DFT results

crystal & space group & system & theory & remark & result & experimental value \\
\hline
pyrochlore Gd$_2$Ti$_2$O$_7$ & - & F$_{O}$ center (next to 4 Gd), 1 in 28 & DFT (PBEsol) & - & length of lattice vector a 10.16 Å; mean distance between the dopant and its 4 nearest neighbours 2.269 Å; relative variation of the volume per atom 0.920 % & - \\
TaVO$_5$ & #62 & - & r2SCAN meta-GGA & - & length of lattice vector a 11.91 Å; lattice parameter b 5.560 Å; lattice parameter c 6.985 Å & a = 11.86, b = 5.516, c = 6.928 Å (diffraction, on the paper's own axes) \\
TiFe$_7$ & #229 & - & r2SCAN meta-GGA & doubtful & length of lattice vector a 5.768 Å & - \\
ordered PbSnS$_{1.5}$Te$_{0.5}$ & #2 & - & r2SCAN meta-GGA & - & length of lattice vector a 4.266 Å; lattice parameter b 7.354 Å; lattice parameter c 7.407 Å & - \\
Ba$_2$Zn$_2$PBiO & #1 & - & r2SCAN meta-GGA & - & length of lattice vector a 4.228 Å; lattice parameter b 6.605 Å; lattice parameter c 7.127 Å; crystal density 6.412 g/cm³; average distance from each atom to its closest neighbor 2.435 Å; mean bond length at the Bi site for 3-fold coordination 2.784 Å & - \\
MgCN$_2$ & #166 & Y$_{Mg}$ center, 1 in 16 & DFT (PBEsol) & - & length of lattice vector a 3.275 Å; lattice parameter c 14.25 Å; mean distance between the dopant and its 6 nearest neighbours 2.326 Å; relative variation of the volume per atom 1.554 % & - \\
NbWB & #63 & - & r2SCAN meta-GGA & - & length of lattice vector a 3.261 Å; lattice parameter b 14.95 Å; lattice parameter c 3.178 Å; crystal density 12.33 g/cm³; average distance from each atom to its closest neighbor 2.260 Å; closest atom–atom distance 1.893 Å & - \\
MnNi$_2$Zn & #123 & Fe$_{Mn}$ center, 1 in 8 & DFT (PBEsol) & - & length of lattice vector a 3.745 Å; lattice parameter c 3.297 Å; mean distance between the dopant and its 12 nearest neighbours 2.530 Å; relative variation of the volume per atom -0.289 % & - \\
ordered Ba$_{0.5}$Sr$_{0.5}$PtGa & #164 & - & r2SCAN meta-GGA & - & length of lattice vector a 4.348 Å; lattice parameter c 9.306 Å; crystal density 8.225 g/cm³; average distance from each atom to its closest neighbor 2.814 Å; closest atom–atom distance 2.510 Å & - \\
CoCu$_2$ & #139 & Fe$_{Cu}$ center, 10% Fe & DFT (PBEsol) & - & length of lattice vector a 2.474 Å; lattice parameter c 10.82 Å; mean distance between the dopant and its 12 nearest neighbours 2.502 Å; relative variation of the volume per atom 0.006 % & - \\
Y4SiSb2 & I-42d & Pb substituting for Sb, 1 in 8 & r2SCAN meta-GGA & - & length of lattice vector a 8.994 Å; lattice parameter c 9.283 Å; mean distance between the dopant and its 8 nearest neighbours 3.197 Å; relative variation of the volume per atom 0.529 % & - \\
MgNi2AsO6 & R3 & Ag substituting for Ni (site 2 of 2), 1 in 8 & r2SCAN meta-GGA & - & length of lattice vector a 4.982 Å; lattice parameter c 13.55 Å; mean distance between the dopant and its 6 nearest neighbours 2.134 Å; relative variation of the volume per atom 2.386 % & - \\
MnAu$_5$Cu & #123 & - & r2SCAN meta-GGA & - & length of lattice vector a 4.127 Å; lattice parameter c 7.045 Å & - \\
K$_3$CuC$_4$N$_4$ & #161 & - & HSE06 hybrid DFT & - & length of lattice vector a 9.896 Å; lattice parameter c 17.07 Å & - \\
Na2LaTcN4 & C2 & - & DFT (PBEsol) & - & length of lattice vector a 7.592 Å; lattice parameter c 5.369 Å; crystal density 4.098 g/cm³; average distance from each atom to its closest neighbor 2.036 Å; mean bond length at the Tc site for 4-fold coordination 1.803 Å & - \\
ScTiNi & #189 & vanadium-on-titanium substitution, 1 in 9 & r2SCAN meta-GGA & - & length of lattice vector a 6.285 Å; lattice parameter c 4.382 Å; mean distance between the dopant and its 2 nearest neighbours 2.335 Å; relative variation of the volume per atom -0.511 % & - \\
chalcopyrite MgSiAs$_2$ & #122 & Cu$_{Mg}$ center, 1 in 16 & r2SCAN meta-GGA & - & length of lattice vector a 5.902 Å; lattice parameter c 10.66 Å; mean distance between the dopant and its 4 nearest neighbours 2.445 Å; relative variation of the volume per atom -0.797 % & - \\
chalcopyrite AgAlSe2 & I-42d & Rh substituting for Al, 1 in 8 & r2SCAN meta-GGA & - & length of lattice vector a 5.975 Å; lattice parameter c 11.03 Å; mean distance between the dopant and its 4 nearest neighbours 2.433 Å; relative variation of the volume per atom -0.021 % & - \\
In$_3$NP$_2$ & #8 & C$_{N}$ center (site 2 of 2), 1 in 6 & r2SCAN meta-GGA & - & length of lattice vector a 17.19 Å; lattice parameter b 3.916 Å; lattice parameter c 8.019 Å; mean distance between the dopant and its 4 nearest neighbours 2.216 Å; relative variation of the volume per atom 0.223 % & - \\
ThPbI$_6$ & #163 & Se$_{I}$ center, 1 in 24 & HSE06 hybrid DFT & - & length of lattice vector a 7.845 Å; lattice parameter c 14.06 Å; mean distance between the dopant and its 2 nearest neighbours 2.900 Å; relative variation of the volume per atom -0.695 % & - \\
Cs2LiPO4 & Cmc21 & Mg substituting for Li, 1 in 4 & HSE06 hybrid DFT & - & length of lattice vector a 5.824 Å; lattice parameter b 12.93 Å; lattice parameter c 8.263 Å; mean distance between the dopant and its 4 nearest neighbours 2.041 Å; relative variation of the volume per atom 6.870 % & - \\
YSc$_3$C$_2$S$_2$ & #156 & - & r2SCAN meta-GGA & - & length of lattice vector a 3.516 Å; lattice parameter c 12.18 Å & - \\
AgBi$_3$O$_4$Br$_2$ & #38 & - & DFT (PBEsol) & - & length of lattice vector a 5.520 Å; lattice parameter b 5.536 Å; lattice parameter c 12.35 Å; crystal density 8.440 g/cm³; average distance from each atom to its closest neighbor 2.452 Å; closest atom–atom distance 2.231 Å & - \\
La$_3$Ga$_3$Al$_8$ & #71 & Hg$_{Ga}$ center (10-fold site), 1 in 9 & DFT (PBEsol) & - & length of lattice vector a 4.417 Å; lattice parameter b 10.17 Å; lattice parameter c 12.85 Å; mean distance between the dopant and its 10 nearest neighbours 2.962 Å; relative variation of the volume per atom 0.478 % & - \\